Simulation summary

RbBr (Fm-3m, cubic) (in the unit cell of RbCl) was studied in r2SCAN, where its calculated electronic band gap equals 5.3 eV. Experiment gives unstrained RbBr (rocksalt, Fm-3m) a band gap of 7.4 eV.
trigonal CaSnMoO₆ (P312) was studied in PBEsol, where its cell volume per atom equals 13 Å³/atom.
Within PBEsol, Ga$_2$Se$_3$ (P6$_1$22, hexagonal) is found to have a cell volume per atom of 25 Å³/atom. Experiment gives Ga2Se3 (Cc) a volume of 24.56 Å³/atom (diffraction).
Within PET-OMAD-S (machine-learned potential), Cu3AsP2Cl2 (Fmm2) is found to have a lowest zone-center optical phonon frequency (negative if imaginary) of -48.25 cm^-1.